Q: What does SevenNet-l3i5 (machine-learned potential) give for ordered ScGa0.5Al0.5O3 [P-6m2, #187] (uniaxial [1-100] strain of -2.25%)?
A: The strain energy Es is 3.385 meV/atom and the stress along the uniaxial loading direction (positive for tension) is -4.361 GPa.

Q: What does GFN1-xTB (tight binding) give for HfTi3O8 [Immm] (remark: doubtful)?
A: The CBM effective mass is 1.95 m_0.

Task: estimate the HSE06@PBE result for Pb2ZrBaO7 [Imma, #74].
Answer: calculated VBM–CBM gap 1.68 eV

Task: estimate the PET-OMAD-S (machine-learned potential) result for Ga13Ge2 [R-3m].
Answer: lowest optical phonon frequency at Γ (imaginary shown as negative) 33.56 1/cm

Task: estimate the EAM (force field) result for Co2FeAl [Cmmm] (Cmmm order with 67% unlike pairs).
Answer: volume per atom 12.1 Å3/atom

Task: estimate the PBEsol result for AlGa2N3 [P63mc, #186] ((10-10) plane strained biaxially by -1%).
Answer: CBM effective mass 0.22 m_0

Task: estimate the MACE-MPA-0 (machine-learned potential) result for HgSO4 [F-43m] (remark: without LO-TO splitting).
Answer: top zone-centre optical mode 1044 1/cm

Q: What does PBEsol give for ordered MnS0.5Se0.5 [P3m1, #156] (using the Zn2SSe cell parameters)?
A: The average nearest-neighbor distance is 2.347 Å and the mean bond length between the Mn site and its 4 nearest neighbours is 2.383 Å.

Measurements on MnSe (P63mc) at ambient pressure find a volume of 24.70 Å³/atom (diffraction).
Task: estimate the PBEsol result for MnSe [P63/mmc, #194] (under an applied pressure of 16 GPa) (remark: not the ground state).
Answer: volume per atom 13.4 Å3/atom

Task: estimate the CHGNet 0.3.0 (machine-learned potential) result for Si2GeSn [R3m] (-0.5% uniaxial strain along [11-20]) (remark: doubtful: it relaxed to a cell whose proportions differ from the given one's by over 8%).
Answer: volume per atom 24.5 Å3/atom

Task: estimate the r2SCAN result for WTiO4 [Pmn21] (-2% biaxial strain in the (001) plane).
Answer: longest center-to-vertex distance in the Ti coordination polyhedron 2.054 Å and strain component in the direction normal to (001) 2.386 %

In the lab, ZrSiO4 (I41/amd) shows a volume of 10.97 Å³/atom (diffraction).
Q: What does PBE give for ZrSiO4 [F-43m, #216]?
A: The volume per atom is 23.7 Å3/atom.

Task: estimate the PET-OMat-S (machine-learned potential) result for Pt2PdNiSi4 [Pm] (+2% biaxial strain in the (001) plane).
Answer: strain energy Es 8.193 meV/atom and half-trace of the in-plane stress tensor (compression negative) 4.458 GPa

Q: What does PBE give for a sheet of ReWSSe3 (remark: doubtful)?
A: The workfunction is 3.95 eV.

When CaF2 (Pnma) is measured, a = 6.018, b = 3.614, c = 7.023 Å (single crystal, single-crystal X-ray diffraction, on the paper's own axes). When unstrained CaF2 (Fm-3m) is measured, the density is 3.18 g/cm³ (natural).
Q: What does r2SCAN give for CaF2 [Pnma] (-3% uniaxial strain along [010])?
A: The lattice parameter along the a axis is 5.979 Å, the lattice constant b is 3.457 Å, the c is 7.056 Å, the mass density is 3.555 g/cm³, the average nearest-neighbor distance is 2.322 Å and the shortest Ca–neighbor distance in the first coordination shell is 2.273 Å.

Task: estimate the LDA result for NbSSe [P-3m1, #164] (P-3m1 chemical order, 10% hetero-pairs) (remark: doubtful: it includes the strain energy of another functional's geometry).
Answer: E − E(P-6m2 order, 30% unlike pairs) -7.559 meV/atom